crystal; space group; system; method; remark; result; observed
Bi2 O11 Ti4; C2/m; -; HSE06; -; cell volume per atom 12.1 Å^3/atom; volume 12.24 Å³/atom (diffraction)
Br1 Cl3 Cs1 Nb1 O1; P1; -; PET-OMAD-S (machine-learned potential); -; cell volume per atom 28.5 Å^3/atom; -
MgAg2SnSe4; P-42m; -3% uniaxial strain along [001]; PBEsol; without LO-TO splitting; maximum zone-center phonon frequency (no LO-TO splitting) 274 cm-1; -
Br5 Cd1 Cl1 Rb1 Y1; P1; -1% uniaxial strain along [001]; r2SCAN; -; "lowest zone-center optical phonon frequency (negative if imaginary) 32.13 cm-1; mean clamped-ion dielectric constant 2.884; long-wavelength refractive index n∞ averaged over polarisation directions 1.698"; -
As2 S1 Sc3; Immm; at 20 GPa; LDA; -; cell volume per atom 16.0 Å^3/atom; -
Ge2 La1 Pt1 Si1; I4mm; on the lattice of LaNiGe2Si; optB88-vdW; -; calculated Eg 0.00 eV; -
Cd1 Mg1 S3 Zn1; R3m; -; PET-OMAD-S (machine-learned potential); -; "elastic constant C44 17.11 GPa; polycrystalline Poisson's ratio ν (Hill average) 0.353; polycrystalline longitudinal elastic wave velocity vl 4.883 km/s; transverse wave speed cT in a polycrystalline solid 2.325 km/s; ΘD (elastic) 277.3 K"; -
Co2 O3 Sr1; Cmmm; -; PBEsol; doubtful; maximum local spin moment 1.161 μ_B; -
Pb4 Sn1 Te5; R-3m; -; r2SCAN; without LO-TO splitting; maximum zone-center phonon frequency (no LO-TO splitting) 127 cm-1; -
BaSrHf2O6; R3; at 10 GPa; r2SCAN; -; cell volume per atom 14.3 Å^3/atom; -
Cr2InB2; Cmmm; -; r2SCAN; -; cell volume per atom 10.7 Å^3/atom; -
BeZn3SeTe3; Cm; -; vdW-DF3-opt1; -; directionally averaged hole effective mass (harmonic mean) 0.288 mₑ; -
Ga1 La2 Se1; R-3m; -; PBEsol; -; heat of formation -1.19 eV per atom; -
ordered GaSe0.75S0.25; Cm; -; r2SCAN+D3(BJ); -; heat of formation -0.72 eV per atom; -
Br6 Ca2 Pb1; C2/m; -; rVV10; -; cell volume per atom 33.5 Å^3/atom; -
K2PdH6; Fm-3m; -; PBEsol+DMFT; -; "largest local d moment surviving at long times in the paramagnet 0.000 μ_B; largest instantaneous d-shell magnetic moment 0.836 μ_B"; -
Ag1 Br1 Cs2; P4/mmm; -; evGW0@r2SCAN; -; calculated minimum direct energy gap 3.103 eV; -
B1 O2 Se1 Y1; Cmc2_1; -; r2SCAN+D3(BJ); doubtful; directionally averaged hole effective mass (harmonic mean) 0.731 mₑ; -
Bi1 O1 Te1; I4/mmm; -; HSE06; doubtful; calculated minimum direct energy gap 0.921 eV; -
Cs1 Li1 Mg1 O2; C2/m; -; HSE06; -; calculated minimum direct energy gap 5.069 eV; -
Bi2Sb4O8Se; P-1; -; r2SCAN+D4; -; calculated minimum direct energy gap 2.174 eV; -
CdInGaSe2Te2; C2; +1.2% uniaxial strain along [001]; r2SCAN; -; "unit-cell parameter a 8.611 Å; b-axis lattice constant 11.39 Å; unit cell dimension c 6.232 Å; theoretical density 5.331 g cm⁻³; average nearest-neighbor distance ⟨dNN⟩ 2.551 Å; min. In–1NN distance 2.627 Å"; -
Ca1 Li2 O1 Se1; P4/mmm; -; SevenNet-l3i5 (machine-learned potential); without LO-TO splitting; maximum zone-center phonon frequency (no LO-TO splitting) 386 cm-1; -
N3 Ta1 V2; P31m; -; HSE06; -; density of states N(E) averaged over approximately EF ± 0.4 eV 0.264 states/eV per atom; -